1. ScNbO4 (scandium niobium oxide) [P-4m2]: HSE06 calculated band-gap energy 3.31 eV; vs measured: ScNbO4 (monoclinic wolframite-type, P2/c): band gap 4.8 eV (powder, UV-vis diffuse reflectance)
2. FeTeSe [Pmn21], +2% biaxial strain parallel to (001): HSE06 calculated direct gap Eg,dir 1.473 eV
3. CdHg2Zn3O6 (cadmium mercury zinc oxide) [Cm]: PBEsol formation energy per atom -0.97 eV atom⁻¹
4. P2Pb2O7 [Fd-3m]: SevenNet-0 (machine-learned potential) volume 11.6 Å^3/atom; vs measured: P2Pb2O7 (P-1): volume 13.86 Å³/atom (diffraction)